Computed values

With r²SCAN, we obtain for La2In2Ge (space group Cmcm) an average volume per atom of 28.8 Å3/atom.
Measurements on C4OS5 (Pc) at ambient pressure find a volume of 18.66 Å³/atom (294 K, diffraction). Calculations on C4OS5 (space group Pc) (at 8 GPa) with r2SCAN+D3(BJ) yield an average volume per atom of 13.9 Å3/atom.
Calculations on In2SnSe (space group Fdd2) with MACE-MPA-0 (machine-learned potential) yield an average volume per atom of 33.5 Å3/atom.
With HSE, we obtain for Li9NSe3 (space group Pm-3m) an average volume per atom of 14.1 Å3/atom.
With DFT-LDA, we obtain for Cu2NiAl3 (space group P4/mmm) an average volume per atom of 12.1 Å3/atom.
Calculations on Cu6In2BiSb (space group P-6m2) with MACE-MPA-0 (machine-learned potential) yield an average volume per atom of 18.5 Å3/atom.
With r²SCAN, we obtain for Hg2Zn5Te7 (space group I-4m2) an average volume per atom of 30.4 Å3/atom.
With HSE, we obtain for MgHg2S3 (space group Cc) (-2.4% uniaxial strain along [010]) an average volume per atom of 24.6 Å3/atom.
With DFT-LDA, we obtain for Mg3Sn2S2Te3 (space group R3m) an average volume per atom of 24.5 Å3/atom.
Experiment gives Ti5Ga3 (P63/mcm) a volume of 16.55 Å³/atom (diffraction). With rMS-RPBEl, we obtain for Ti5Ga3 (space group Cmmm) an average volume per atom of 16.0 Å3/atom.
With r²SCAN, we obtain for Mg4ZnSeTe4 (space group Cm) (+2.25% biaxial strain in the (001) plane) an average volume per atom of 31.7 Å3/atom.
Calculations on CaAgBi (space group P63mc) with PET-OMat-S (machine-learned potential) yield an average volume per atom of 27.5 Å3/atom.
With MACE-MPA-0 (machine-learned potential), we obtain for ordered Ir3In0.5Al0.5 (space group P4/mmm) an average volume per atom of 15.1 Å3/atom.
With GGA-PBEsol, we obtain for Zr2HfPdSi4 (space group Pm) an average volume per atom of 16.6 Å3/atom.
When unstrained Li2O (Fm-3m) is measured, the volume is 8.19 Å³/atom (diffraction). Calculations on Li2O (space group Pnma) (-0.75% uniaxial strain along [001]) with r²SCAN yield an average volume per atom of 7.5 Å3/atom.
As measured, BaCrO4 (Pnma) at ambient pressure has a volume of 15.38 Å³/atom (diffraction). With GGA-PBEsol, we obtain for barium chromate (space group I41/a) (at 5 GPa) an average volume per atom of 14.4 Å3/atom.